First-principles data

Within r²SCAN+rVV10, La3BiS6 (0001) (space group R-3) is found to have an ionization energy of 5.23 eV.

Within r2SCAN, C54 titanium disilicide (111) (space group Fddd) is found to have a surface energy γ of 1.62 J m⁻².

Within DD-r²SCANH with spin-orbit coupling, TaSbO5 (space group C2/c) is found to have a theoretical band gap E_g of 5.35 eV.

Within r2SCAN, TbPdSb2 (space group P4/nmm) is found to have an atomic volume of 23.6 Å^3/atom.

Measurements on PbS (Fm-3m) find a volume of 26.06 Å³/atom (250 K, diffraction). PbS (lead sulphide) (space group Pnma) was studied in HSE06+D3, where its atomic volume equals 24.9 Å^3/atom.

Sc4ZrN5 (space group I4/m) was studied in isotropic Eliashberg theory in r²SCAN, where its T_c obtained from the isotropic Eliashberg equations with the r²SCAN functional equals 0.0 K.

Within r²SCAN+rVV10, CuSbS3 (space group P2_1/c) is found to have a net spin moment of 0.00 μB per atom.

Rb2SiS3 (space group C2/m) was studied in HSE06, where its net spin moment equals 0.00 μB per atom.

Cu2MgSnS4 (copper magnesium tin sulfide) (space group P-42m) was studied in derived from AMSET without the carriers' screening of phonons (r²SCAN's bands fitted to HSE06's, with spin-orbit coupling), and from the phonons' Boltzmann equation (r²SCAN), where its ZT_max (n-type, T = 600 K, κ_ph scaled from 300 K) equals 0.254.

Ruddlesden-Popper Sr3Cr2O7 was studied in r2SCAN, where its net spin moment equals 0.00 μB per atom.

In experiments on CuGaTe2 (I-42d), the thermal conductivity is 0.064 W/(cm K) (chalcopyrite). chalcopyrite copper gallium ditelluride (temperature: 300) was studied in HSE06, where its κ_ph at 300 K along the most thermally conductive direction, from the BTE at the HSE06 level equals 10.20 W m⁻¹ K⁻¹, its average lattice thermal conductivity without isotope scattering at 300 K from the Boltzmann transport equation using HSE06 equals 10.07 W m⁻¹ K⁻¹, its 4-phonon scattering normalised by total scattering for heat-transporting modes at 300 K (phonon Boltzmann equation, HSE06 hybrid DFT) equals 15.4 %, its phonon mean free path at 50% cumulative lattice thermal conductivity at 300 K (BTE, HSE06) equals 158.7 nm, its HSE06 lattice thermal conductivity in the a direction at 300 K from the phonon BTE equals 9.74 W m⁻¹ K⁻¹ and its lattice thermal conductivity along the b axis at 300 K from the Boltzmann transport equation with HSE06 equals 9.74 W m⁻¹ K⁻¹.

Within r²SCAN0, Ba3TiO5 (space group I4/mcm) is found to have an atomic volume of 17.5 Å^3/atom.

Within HSE06 with independent particles, at 589 nm, rhombohedral lanthanum gallium oxide (space group R-3c) (wavelength: 589) is found to have a n at 589 nm (HSE06, for ħω < direct E_g) of 2.06 and a 589 nm birefringence with the HSE06 hybrid functional (if the photon energy is less than the direct gap) of 0.042.

When Li2ZnGeSe4 (monoclinic, Pc) is measured, the density is 4.193 g/cm³ (calculated from X-ray cell). Li2ZnGeSe4 (space group I-4) was studied in r2SCAN, where its calculated density equals 4.16 g/cm^3 and its E_coh equals 3.24 eV atom⁻¹.

Within r2SCAN, La2B3C2 (space group Cmmm) is found to have an atomic volume of 14.1 Å^3/atom.

As measured, Al2O3 (R-3c) has an electronic permittivity of 3.1 (single crystal, 300 K). Within r2SCAN, corundum (aluminium oxide) is found to have an optical dielectric constant calculated with r2SCAN of 3.06.

Li2SrPbO4 (space group I-42m) was studied in the Bethe-Salpeter equation for an X-ray absorption spectrum (on r²SCAN's bands), where its σ_abs at the first O K-edge XAS peak (BSE) equals 2.07 Mb.

MgHgZn2S4 (space group I-42m) was studied in HSE06, where its HSE06 lattice thermal conductivity in the a direction at 300 K from the phonon BTE equals 5.13 W m⁻¹ K⁻¹, its lattice thermal conductivity along the b axis at 300 K from the Boltzmann transport equation with HSE06 equals 5.13 W m⁻¹ K⁻¹, its c-axis κ_l at T = 300 K obtained by solving the BTE at the HSE06 level equals 4.38 W m⁻¹ K⁻¹, its phonon mean free path at 50% cumulative lattice thermal conductivity at 300 K (BTE, HSE06) equals 164.1 nm, its average lattice thermal conductivity without isotope scattering at 300 K from the Boltzmann transport equation using HSE06 equals 4.98 W m⁻¹ K⁻¹ and its 4-phonon scattering normalised by total scattering for heat-transporting modes at 300 K (phonon Boltzmann equation, HSE06 hybrid DFT) equals 21.0 %.

Within r2SCAN, K2MnSe2 (space group Ibam) is found to have a net spin moment of 0.00 μB per atom.

Within r2SCAN, KCdSb (space group P4/nmm) is found to have an enthalpy of formation of -0.53 eV atom⁻¹.

Hf2Pd3Zn (space group P4mm) was studied in the Boltzmann equation for a metal (r²SCAN, scaled by Ziman's formula, with PBEsol's spin-orbit correction), where its r2SCAN Ziman electron-phonon resistivity at 77 K, SOC-corrected where applicable equals 4.79 uOhm cm.

Rh2HfSi (112) (space group Cmcm) was studied in r2SCAN, where its E_vac − E_F equals 4.60 eV.

D023 HfAl3 (space group I4/mmm) was studied in r²SCAN, for the best-conducting or the mean polarisation (remark: above a zero of ε1 at 0.88 eV that is too damped to count), where its lowest plasmon energy (best-conducting or mean polarization) equals 16.59 eV.

C15 ZrFe2 (space group Fd-3m) was studied in r2SCAN, where its theoretical band gap E_g equals 0.00 eV.

CaSeO3 (calcium selenite) (space group P2_1/c) was studied in r2SCAN, where its bulk modulus equals 62 GPa.

CuAu-I GaAlAs2 (wavelength: 589) was studied in HSE06 with independent particles, at long wavelengths, where its long-wavelength refractive index (HSE06-IPA) equals 2.97 and its long-wavelength birefringence in the independent-particle approximation with HSE06 bands equals 0.002.

Within HSE06, scheelite-type rubidium perrhenate is found to have an atomic volume of 19.6 Å^3/atom.

LaNb2Ge2 (space group I4/mmm) was studied in r2SCAN, where its enthalpy of formation equals -0.68 eV atom⁻¹.

Y5Sb3 (space group P6_3/mcm) was studied in r2SCAN, where its CIELAB a* − b* equals 3.5.

Within r2SCAN, SrRh4Si3 (space group P4/mmm) is found to have a shear modulus of elasticity of 66 GPa and an E of 163 GPa.

Sc3O4Cl (space group Cmcm) was studied in r2SCAN, where its enthalpy of formation equals -3.62 eV atom⁻¹.

AuCu3-type ScIn3 (110) was studied in r2SCAN, where its surface energy γ equals 0.76 J m⁻².